DFT results

At the DFT (r2SCAN) level, vacancy-ordered double perovskite K2PtI6 (Fm-3m) shows a mean atomic volume of 40 Å^3/atom. Measurements on K2PtI6 (P4/mnc) find a volume of 37.90 Å³/atom (diffraction).